DFT results

tetragonal Sc2MnO4 in #130 was studied in PBE+U, where its largest spin moment on one atom equals 3.640 μB.
Within SevenNet-0 (machine-learned potential), tetragonal TiRu2Al in #123 (uniaxially strained by +3% along [001]) is found to have an energy relative to the unstrained cell of 5.222 meV/atom and a uniaxial stress, positive in tension of 4.040 GPa.
Within GGA-PBE, orthorhombic RhCu3 in #67 (under an applied pressure of 6 GPa) is found to have a computed band gap of 0.0 eV.
SnGe in P63mc was studied in SevenNet-0 (machine-learned potential), where its shear modulus (Hill average) equals 11.98 GPa, its Young's modulus (Hill average) equals 32.76 GPa, its elastic constant C11 equals 57.23 GPa, its elastic constant C12 equals 32.67 GPa, its elastic constant C13 equals 32.97 GPa and its elastic constant C33 equals 58.57 GPa.
Within DFT-LDA, trigonal IrS2 in #164 is found to have a computed band gap of 0.0 eV. Experiment gives IrS2 (Pnma) an optical gap of 0.9 eV (300 K, direct).
alpha-Si3N4 (uniaxially strained by -0.5% along [0001]) was studied in GGA-PBEsol, where its volume equals 11 Å³/atom. Measurements on unstrained Si3N4 (P31c) find a volume of 10.49 Å³/atom (diffraction).
rhombohedral TiZr2Zn in #166 was studied in GGA-PBE, where its density equals 6.301 g/cm³, its mean distance to the nearest neighbour equals 2.924 Å, its lattice constant a equals 4.801 Å, its lattice constant c equals 11.71 Å and its mean distance from the Zn site to its 8 nearest neighbours equals 2.936 Å.
Co3PdSi4 in R3 was studied in DFT-LDA, where its density of states within about 0.2 eV of the Fermi level equals 0.421 states/eV per atom.
cubic Pt3Au in #221 (lattice fixed to that of Fe3Au) was studied in AM05, where its computed band gap equals 0.0 eV.
trigonal ordered Al0.5Ga0.5As in #156 was studied in GFN1-xTB (tight binding), where its volume equals 23 Å³/atom.
LiCd in Fd-3m (on the lattice of LiAl) was studied in PET-OMAD-S (machine-learned potential), where its bulk modulus equals 75 GPa.
NdLa in R-3m (-0.75% biaxial strain in the (0001) plane) was studied in GGA-PBE, where its computed band gap equals 0.0 eV.